Computed values

At the MS-B86bl level, Al2NP (Pmn21) (at 12 GPa) shows a calculated min. direct gap of 0.589 eV.

According to HSE06, monoclinic RhAs₂ (P2₁/c, #14) has a calculated min. direct gap of 0.779 eV. In experiments on it, the optical gap is 1.15 eV (300 K, direct).

At the r2SCAN level, rhombohedral LaLuO₃ (R3̄, #148) shows a calculated min. direct gap of 4.671 eV. In the lab, LaLuO3 (perovskite, Pnma) shows an optical gap of 5.6 eV.

According to DD-RSH-CAM, tetragonal GaAl₂N₃ (P4/nmm, #129) (-1.2% biaxial strain in the (110) plane) has a calculated min. direct gap of 4.428 eV. When GaAl2N3 (alloy, P63mc) is measured, the band gap is 4.87 eV (film, optical transmittance and reflectance).

According to HSE03, Al3As2Sb (Cmc21) has a calculated min. direct gap of 1.706 eV.

At the PBEsol level, rhombohedral ScGa₂Al₂N₅ (R3m, #160) (-1% biaxial strain in the (0001) plane) shows a calculated min. direct gap of 2.614 eV.

According to HSE06, orthorhombic Ga₂Al₂P₃Sb (Amm2, #38) has a calculated min. direct gap of 0.917 eV.

At the HSEsol level, BaAlSiN3 (P21) shows a calculated min. direct gap of 4.302 eV, a hole conductivity effective mass (directional harmonic mean) of 0.901 m₀, a GH of 114.7 GPa, a modulus of elasticity (Hill average) of 281.8 GPa, a VRH Poisson's ratio of 0.229 and a longitudinal wave speed cL in a polycrystal of 7.904 km s⁻¹.

At the HISS level, rock salt CdO (+1.6% biaxial strain in the (001) plane, other dimensions held) (remark: doubtful) shows a calculated min. direct gap of 3.151 eV. When unstrained CdO (Fm-3m) is measured, the smallest direct gap is 2.28 eV (100 K, thermoreflectance).

At the OFR2 level, rhombohedral Al₄P₃As (R3m, #160) (-0.5% biaxial strain in the (0001) plane) shows a calculated min. direct gap of 2.337 eV.

At the HSE06+D3(BJ) level, α-Bi₂SeO₅ (Aem2, #39) (+3% biaxial strain in the (001) plane) shows a calculated min. direct gap of 4.342 eV.

At the GW (G0W0 from r2SCAN) level, orthorhombic Cd₃ZnS₂Te₂ (Pmm2, #25) shows a calculated min. direct gap of 1.470 eV.

According to CAM-B3LYP, RbScO2 (P63/mmc) (+2% uniaxial strain along [1-100], other dimensions held) has a calculated min. direct gap of 8.690 eV, an E(ε) − E(0) of 4.088 meV atom⁻¹ and an applied uniaxial stress (σ > 0 for tension) of 4.363 GPa.

At the HSE06 level, tetragonal AuCu₂SbS₄ (I4̄2m, #121) (remark: doubtful) shows a calculated min. direct gap of 0.529 eV.

At the HSE06 level, tetragonal SrNbNO₂ (P4mm, #99) (+4.5% shear strain between [100] and [001]) shows a calculated min. direct gap of 3.376 eV. In experiments on unstrained SrNbNO2 (perovskite, I4/mcm), the band gap is 1.8 eV (powder, UV-vis diffuse reflectance spectroscopy).

At the HISS level, trigonal Al₂Tl₂SSe₃ (P3m1, #156) (-1% biaxial strain in the (0001) plane) shows a calculated min. direct gap of 1.941 eV, an E(ε) − E(0) of 1.893 meV atom⁻¹ and an avg. in-plane stress (+ = tension) of -1.355 GPa.